DFT results

Compound	Space group	Functional	Calculated band gap [eV]	experiment
defect chalcopyrite ZnGa2Te4	I-4	G0W0 with spin-orbit coupling	1.81	band gap = 1.35 eV (defect chalcopyrite, 298 K, structure uncertain)
Zn2SrO3	Immm	HSE	2.99	-
InAgGeSe4	I-4	HSE	1.86	InAgGeSe4 (tetragonal): band gap = 1.58 eV
Pt3Ce	Pm-3m	r²SCAN	0.00	-
GaZnAgTe3	Cm	HSEsol	0.93	-
Ac2O3	P-3m1	HSE	4.94	-
Sn2Sr5As6	Pbam	G0W0 with spin-orbit coupling	0.88	-
Ba3SeO6	R-3	HSE	4.67	-
Cd4Te3S	P3m1	DD-RSH-CAM with spin-orbit coupling	1.18	-
HfCa2O4	Pbam	DD-r2SCANH with spin-orbit coupling	6.69	-
InLu2C	P6_3/mmc	r²SCAN	0.00	-
CrCuSbO6	P4_2nm	r2SCANh	1.22	-
SnCdCu2SeS3	Cm	HSEsol	1.04	-
NiCaBN	P4/nmm	r²SCAN	0.00	-
CaFe2O4-type Co2CaO4	-	an optimally tuned hybrid	1.67	-
TaI2Cl2	Immm	HSE06+D3	1.97	-
zinc-blende GaAs	F-43m	DD-RSH-CAM with spin-orbit coupling	1.42	band gap = 1.43 eV (zincblende)
Ag4Bi2O5	Pnna	HSE	2.84	-
NbIn11La6O28	C2	HSE	3.90	-
CdMg4S5	R3m	HSE	3.34	-
Cu2AlBS4	I-4	HSE	3.00	-
ZnCu2SiTeS3	Pmn2_1	HSE	1.84	-
Ca3Na2I8	R-3m	G0W0 with spin-orbit coupling	5.83	-
ZnSnN2	P3m1	HSE	1.77	-
Bi2O2Se	I4/mmm	r2SCAN+rVV10	0.86	-
TaSbO4	Pnna	HSE	4.16	TaSbO4 (Pna21): band gap = 3.7 eV (powder, diffuse reflectance)
Nb6Sr14O29	P1	HSE	4.54	-
Ca3AlAs3	Pnma	r²SCAN	1.09	-
AlNaPH	P6_3mc	HSE	3.10	-
SrAu2Sb2	P21/m	r2SCAN+rVV10	0.00	-
Ti4Pb2O9F2	C2/m	r2SCAN+U	2.87	band gap = 3.0 eV (powder, UV-visible diffuse reflectance)
AlGa3N4	Pmn2_1	HSE	3.82	Al0.25Ga0.75N (alloy): optical gap = 4.2 eV (film, nanostructure, 10 K, approximate absorption edge, waveguide layer in GaN quantum dot heterostructure, photoluminescence excitation)